First-principles data

crystal  symmetry  case  functional  remark  result  expt.
Fe₇Co₄Pd₃  P4/mmm, no. 123  -  r2SCAN  doubtful: it includes the strain energy of another functional's geometry  ΔEf -0.2 eV per atom  -
CdHgTe₂  P3m1, no. 156  P3m1 order with 12% unlike pairs  PET-MAD-S 1.6 (machine-learned potential)  -  ΔE relative to the P3m1 ordered structure (38% unlike pairs) -0.844 meV atom⁻¹  -
Fe₂PtNi  I4/mmm, no. 139  -  PBE  -  average DOS within approximately ±0.2 eV of the Fermi level 0.625 states/eV per atom; ⟨vF⟩ 4.353 10⁵ m/s; spin polarization around the Fermi energy -47.24 %; maximum spin magnetic moment on a single atom 2.789 Bohr magnetons  -
platinum disulphide (PtS₂)  P3̄m1, no. 164  -0.8% uniaxial strain along [1-100]  PBE+D3(BJ)  doubtful: the gap is so narrow that the bands may be crossed or inverted  theoretical E_gap 0.0 eV  unstrained PtS2 (P-3m1): band gap 0.95 eV
MgSnO₂  P4₂mc, no. 105  -  PBE+D3  doubtful: it includes the strain energy of another functional's geometry  ΔEf -1.8 eV per atom  -
TaNb4P5  P-6m2  -  PET-OMat-S (machine-learned potential)  -  G_VRH 119.3 GPa; polycrystalline Young's modulus (Hill) 295.3 GPa; elastic stiffness c11 273.1 GPa; elastic stiffness c12 119.8 GPa; elastic stiffness c13 124.5 GPa; elastic stiffness c33 441.9 GPa  -
LiAgTaNbO₆  R3, no. 146  +2% uniaxial strain along [1-100], other dimensions held  PBE  doubtful  electron band mass 1.14 m0  -
LuMnGe  Pnma, no. 62  -  PBE  -  mean atomic volume 18 A^3/atom  -
B2 CoAl  Pm-3m  -  PBE  -  mean atomic volume 12 A^3/atom  -
ZrTi2Nb2N5  R3m  -  PBE  doubtful  average DOS within approximately ±0.2 eV of the Fermi level 0.398 states/eV per atom  -
L12 Ni3Fe  Pm-3m  -  PBE  -  elastic stiffness c12 155.4 GPa; elastic stiffness c44 132.9 GPa; maximum spin magnetic moment on a single atom 2.899 Bohr magnetons; ν_VRH 0.288; isotropic aggregate VP 6.113 km s⁻¹; vt (polycrystal) 3.336 km s⁻¹  C12 148 GPa (298 K), C44 124 GPa (298 K), ordered moment 2.97 μB (Cu3Au type, for Fe, ordered, neutron diffraction)
InAl3O6  R3  +1.5% biaxial strain in the (11-20) plane  PBEsol  -  strain-induced change in total energy 4.834 meV atom⁻¹; average of the two in-plane principal stresses (tension taken as positive) 5.656 GPa  -
sodium zinc orthosilicate (Na₂ZnSiO₄)  C222₁, no. 20  -  LAK  doubtful  hole effective mass mh* harmonically averaged over directions 2.971 m0  -
NiAs-type nickel monotelluride  P6₃/mmc, no. 194  -3% uniaxial strain along [0001], other dimensions held  PBEsol  -  average DOS within approximately ±0.2 eV of the Fermi level 0.587 states/eV per atom; strain-induced change in total energy 9.571 meV atom⁻¹; stress along the uniaxial loading direction (positive for tension) -5.892 GPa  -
HfSnTe4  -  sheet  PBEsol  doubtful  average DOS within approximately ±0.2 eV of the Fermi level 0.301 states/eV per atom  -
germanium(II) telluride (GeTe)  -  two-dimensional (2D) nanosheet  PBE  -  ionization potential 4.2 eV  -
Pb₂TiSnO₆  R3m, no. 160  -  HSE06  -  theoretical E_gap 4.1 eV  -
NbWMo₂S₈  Pmm2, no. 25  -3% uniaxial strain along [010]  GFN1-xTB (tight binding)  -  mean atomic volume 17 A^3/atom  -
AlV  P6̄m2, no. 187  +1.5% biaxial strain in the (0001) plane  PBEsol  -  average DOS within approximately ±0.2 eV of the Fermi level 0.706 states/eV per atom; strain-induced change in total energy 6.551 meV atom⁻¹; average of the two in-plane principal stresses (tension taken as positive) 4.867 GPa  -
B1 ytterbium(II) telluride  -  -  MACE-MPA-0 (machine-learned potential)  -  mean atomic volume 32 A^3/atom  volume 32.31 Å³/atom (diffraction)
CdZnSSe  Pmm2, no. 25  -1% biaxial strain in the (010) plane  SevenNet-l3i5 (machine-learned potential)  -  mean atomic volume 25 A^3/atom  -
W₄S₇Te  P3m1, no. 156  -  PBE+D3(BJ)  -  hole effective mass mh* harmonically averaged over directions 0.944 m0  -
1T-titanium(IV) selenide  -  at 1 GPa  PBE+D3(BJ)  -  a-axis lattice constant 3.463 Å; c-axis length 5.786 Å; volumetric mass density 5.687 g cm⁻³; avg. NN distance rNN 2.534 Å; shortest Ti–neighbor distance in the first coordination shell 2.534 Å; maximum first-shell bond length around titanium 2.534 Å  TiSe2 (CdI2 type, P-3m1) at ambient pressure: a = 3.535 Å; TiSe2 (hexagonal, P-3m1) at ambient pressure: density 5.26 g/cm³
MgLaTiO₄  I4mm, no. 107  -  r2SCAN  -  volumetric mass density 5.275 g cm⁻³; avg. NN distance rNN 1.924 Å; a-axis lattice constant 3.843 Å; c-axis length 11.72 Å; average distance from the Ti site to its 9 nearest neighbors 2.506 Å  -